compound; symmetry; system; method; remark; result; experiment
Pt2Al; Pnma, No. 62; -; r2SCAN; -; formation energy from the elements -0.91 eV/atom; Pt2Al (Pmma): formation enthalpy -264 kJ/mol (quoted from the de Boer 1988 and Pretorius 1991 compilations)
Ni6Zn8Ga; R-3, No. 148; -; HSE12s; -; calculated bandgap 0.00 eV; -
Sn3Ge5; P-4m2; neutral Ge vacancy (next to 4 Ge), 32-atom cell; r2SCAN; -; DOS within ~0.4 eV of EF 0.234 states/eV per atom; -
Y2Sc4Sn3O2; I4/mmm, No. 139; -; PBEsol; without LO-TO splitting; highest Γ-point phonon frequency 392 cm^-1; -
ordered Cd0.8Hg0.2S (010) surface; Imm2, No. 44; 10.3 Å thin film; HSE06; -; surface energy γ 0.39 J/m2; -
selenium (111) surface; Pm-3m, No. 221; 16.1 Å thin film; r2SCAN; -; "average nearest-neighbor distance 2.730 angstrom; slab thickness between the outermost nuclei 14.00 angstrom; minimum interatomic distance 2.675 angstrom"; -
Pd6Bi5AsSb2; P1, No. 1; close dopant pair; rev-vdW-DF2; -; DOS within ~0.4 eV of EF 0.440 states/eV per atom; -
Co2PtNi2Al5; P4mm, No. 99; neutral platinum-on-aluminum antisite defect (next to 5 Al, 4 Ni and 4 Pt), 40-atom supercell, elemental reference states; LAK; doubtful: it includes the strain energy of another functional's geometry; E_f 0.88 eV; -